Computed values

crystal & symmetry & system & functional & remark & result & experimental value \\
\hline
SrCaInN & #63 & - & r²SCAN+rVV10 & - & formation energy -0.80 eV atom⁻¹ & - \\
NaZr$_2$CS$_2$ & #164 & - & r²SCAN & - & magnetization M 0.00 μB per atom & - \\
MoSb$_2$O$_6$ & #7 & - & r²SCAN+rVV10 & - & ρ 5.77 g/cm3; formation energy with respect to competing phases -4 meV atom⁻¹; cohesive energy 4.96 eV atom⁻¹ & - \\
LaFeN$_2$ & #152 & - & r²SCAN & - & effective hole mass m$_h$* along the direction of largest mass 4.78 m_e; splitting between the top two valence bands at the VBM 0.04 eV; smallest vertical gap to the next band up among states near the conduction band edge 0.00 eV; minimum energy spacing between the highest and second-highest valence bands near the band edge 0.00 eV; splitting between the spin-up and spin-down conduction band minima 0.00 eV; energy separation between the VBM and the opposite-spin valence band edge 0.00 eV & - \\
Ca$_3$SbAs & #148 & - & r²SCAN+rVV10 & - & calculated Kane energy at the minimum direct band gap 2.67 eV; calculated offset of the absorption edge above E$_g$ 0.14 eV & - \\
BaAgBi$_3$ & #107 & - & r²SCAN & - & magnetization M 0.00 μB per atom & - \\
LuSeS & #129 & - & vdW-DF3-opt2 & - & magnetization M 0.00 μB per atom & - \\
IrBe2Al & Fm-3m & - & r²SCAN, for the best-conducting or the mean polarisation & above a zero of ε1 at 2.35 eV that is too damped to count & lowest plasmon energy (best-conducting or mean polarization) 22.76 eV & - \\
SrNiSn$_3$ & #107 & - & r²SCAN & - & ρ 6.80 g/cm3; formation energy with respect to competing phases 0 meV atom⁻¹; cohesive energy 3.69 eV atom⁻¹; D(E$_F$) 0.34 per eV per atom & - \\
Pd$_2$B & #58 & - & r²SCAN+rVV10 & - & ρ 9.87 g/cm3; formation energy with respect to competing phases -21 meV atom⁻¹; cohesive energy 5.34 eV atom⁻¹; D(E$_F$) 0.25 per eV per atom & density 9.93 g/cm³ (orthorhombic, theoretical density from lattice) \\
RbCuSe & #129 & - & r²SCAN+rVV10 & - & magnetization M 0.00 μB per atom & - \\
Bi(HCO2)3 & R3m & - & r²SCAN & - & formation energy -1.01 eV atom⁻¹ & - \\
TiNb$_4$Te$_4$ & #87 & - & r²SCAN & - & ρ 7.83 g/cm3; cohesive energy 4.86 eV atom⁻¹; D(E$_F$) 0.603 per eV per atom & - \\
NaPb$_4$CuTe$_5$ & #82 & - & r²SCAN & - & ρ 7.25 g/cm3; formation energy with respect to competing phases 28 meV atom⁻¹; cohesive energy 3.02 eV atom⁻¹ & - \\
Cs$_2$NaI & #166 & - & r²SCAN & - & cell volume per atom 71.1 Å³ per atom & - \\
Zn$_3$Te$_2$I$_2$ & #31 & - & r²SCAN+D4 & - & minimum energy spacing between the highest and second-highest valence bands near the band edge 0.28 eV; lowest hole effective mass in any crystal direction 0.45 m_e; splitting between the top two valence bands at the VBM 0.39 eV; avg. intralayer hole eff. mass 0.76 m_e; splitting between the spin-up and spin-down conduction band minima 0.00 eV; energy separation between the VBM and the opposite-spin valence band edge 0.00 eV & - \\
LaOs$_2$Ge$_2$ & #139 & - & GGA-PBEsol & - & logarithmic average phonon frequency ω$_{log}$ 12.2 meV; twice the first moment of the Eliashberg function α²F(ω) 82 meV² & - \\
BaPbSn$_2$O$_6$ & #44 & - & a calculation of effective masses (r²SCAN on HSE06's structure, without spin-orbit coupling) & - & lowest hole effective mass in any crystal direction 1.67 m_e; effective hole mass m$_h$* along the direction of largest mass 4.62 m_e; splitting between the top two valence bands at the VBM 0.44 eV; smallest r2SCAN-calculated vertical energy difference between the electron band and the next band near the CB edge 4.45 eV; minimum energy spacing between the highest and second-highest valence bands near the band edge 0.02 eV & - \\
HfAuGa & #186 & element: Au & PBEsol, harmonic & - & lowest non-acoustic phonon frequency at Γ using the PBEsol functional (negative values denote imaginary modes) 79 cm^-1; PBEsol wavenumber of the highest mode at q = 0 with no LO-TO correction 215 cm^-1; PBEsol frequency of the softest cell-doubling mode (negative values denote imaginary modes) 54 cm^-1; largest imaginary phonon frequency from PBEsol (shown as negative, 0 if none) 0 cm^-1; maximum lattice vibrational frequency at the PBEsol level 226 cm^-1; average phonon wavenumber in GGA-PBEsol 131 cm^-1 & - \\
zinc-blende GaAs & #216 & - & HSE & - & calculated direct band gap 1.29 eV; ρ 5.24 g/cm3; formation energy with respect to competing phases -451 meV atom⁻¹ & band gap 1.43 eV (sphalerite, at Γ), density 5.32 g/cm³ (semi-insulating) \\
Rb$_2$ZrF$_6$ & #164 & - & r²SCAN+rVV10 & - & wavenumber of the softest optical phonon 55 cm^-1; highest zone-centre phonon wavenumber with the longitudinal-optical (LO) correction 589 cm^-1; total hyperbolic bandwidth 134 cm^-1 & - \\
Li$_2$O$_2$ & #59 & - & r²SCAN & without LO-TO splitting & highest Γ-point phonon frequency 867 cm^-1 & Li2O2 (P63/mmc): highest zone-centre phonon 790 cm⁻¹ (powder, Raman) \\
SiNI & #29 & - & HSE & - & calculated E$_{gap}$ 3.57 eV & - \\
KPt$_3$(CN)$_7$ & #5 & - & an optimally tuned hybrid (PBE-based, with a spin-orbit correction) & - & calculated energy difference ΔE$_g$ between the smallest direct and fundamental band gaps using the optimally tuned (OT) hybrid 0.00 eV & - \\